[rev-vdW-DF2+U] CdZnSSe [P-4m2]: computed largest eigenvalue gap in the neighborhood of the Fermi level = 1.008 eV, computed ε(lowest unoccupied) − ε(highest occupied) = 1.008 eV; vs experimental value: Cd0.5Zn0.5S0.5Se0.5 (wurtzite, P63mc): band gap 2.43 eV (film, 300 K, optical transmission)
[r²SCAN] Sn2AsTe [R-3m]: lattice parameter a = 4.239 Å, c = 21.25 Å, mass per unit volume = 6.627 g/cm³, average nearest-neighbor distance ⟨dNN⟩ = 2.966 Å, shortest interatomic distance = 2.906 Å
[r²SCAN] Sr3PtPd8 [C2/m, #12], substitutional Ag on the Pd site (7-fold site), 1/24 substitution: density of states within about 0.4 eV of the Fermi energy = 0.579 states/eV per atom
[TM] NbMoN [P4/nmm], (100) surface, 6.1 Å film: vacuum work function = 3.72 eV
[HSE] Rb2PdF6 [Fm-3m, #225], (111) face, d_slab = 9.9 Å: computed lowest direct bandgap = 4.817 eV
[r²SCAN] Ti2InS [R3m, #160], substitutional B on the S site, 1/7 substitution: density of states within about 0.4 eV of the Fermi energy = 0.661 states/eV per atom
[r²SCAN] Cu2Ni3Sn2 [Cm, #8], (010) face, d_slab = 9.7 Å: specific surface energy = 1.25 J/m2
[AM05] Ni3Ga2Al [P-3m1, #164]: density of states within about 0.4 eV of the Fermi energy = 0.449 states/eV per atom
[r²SCAN] ZrTe3 [P21/m, #11]: density of states within about 0.4 eV of the Fermi energy = 0.270 states/eV per atom
[r²SCAN] AuCu5Zn2 [Pbam, #55], substitutional Pt on the Au site, 1/4 substitution: energy of substitution = -0.80 eV
[r²SCAN] Zr3Zn3N [Fd-3m, #227], substitutional Ta on the Zr site, 1/12 substitution: energy of substitution = 0.86 eV
[r2SCAN+D4] B3Si [C2/m, #12], substitutional Hg on the B site (site 4 of 4), 1/48 substitution: energy of substitution = 6.22 eV
[GGA-PBEsol] Nb3Au2 [I4/mmm], Bi substituting for Nb (next to 5 Au and 9 Nb), 1 in 15: lattice parameter a = 3.397 Å, c = 15.26 Å, average distance from the dopant site to its 14 nearest neighbors = 3.087 Å, relative change in mean atomic volume = 2.013 %
[LDA] Ag2HgGeSTe3 [Cm], As substituting for S, 1 in 4 (remark: doubtful: it includes the strain energy of another functional's geometry): energy of substitution = 1.01 eV
[r²SCAN] Ti2FeCoSb2 [I-42d, #122], neutral C interstitial, periodic cell with 24 atoms: maximum host-atom displacement Δr_max = 0.538 Å
[r2SCAN+rVV10] Al2B5N7 [Cm, #8], neutral vacant B site (site 1 of 3), periodic cell with 42 atoms: cell spin magnetic moment = 2.999 μB, largest on-site spin moment = 0.693 μB
[r²SCAN] Pt2S2SeTe [Cm], neutral Cu interstitial, 36-atom cell: density of states within about 0.4 eV of the Fermi energy = 0.266 states/eV per atom
[PET-OMAD-S (machine-learned potential)] MgPt6Bi [P4/mmm, #123], neutral Mg interstitial, 32 atoms per supercell, pure elements as reference: E_f = 2.60 eV
[r²SCAN] HfPTe [C2/m], neutral P interstitial, 30-atom cell, from the pure elements: E_f = 3.09 eV
[MS1] TiS2, two-dimensional crystal: electron affinity (EA) = 5.58 eV
[LDA] Li2CaI4 [C2/m, #12], (010) face, d_slab = 11.4 Å (remark: doubtful: it includes the strain energy of another functional's geometry): specific surface energy = 0.31 J/m2
[r2SCAN+rVV10] NiSi [Pmmn, #59]: mean atomic volume = 11.2 Å³/atom; vs experimental value: NiSi (Pnma): volume 12.09 Å³/atom (diffraction)
[r²SCAN] SrCaPb2Te4 [P2/m], neutral Te vacancy (next to 1 Ca, 3 Pb and 2 Sr), 32-atom cell: average outward displacement of the defect's nearest neighbors = -0.105 Å, maximum host-atom displacement Δr_max = 0.415 Å
[r²SCAN] Ba2Al2P2O [I4/mmm, #139]: mean atomic volume = 24.1 Å³/atom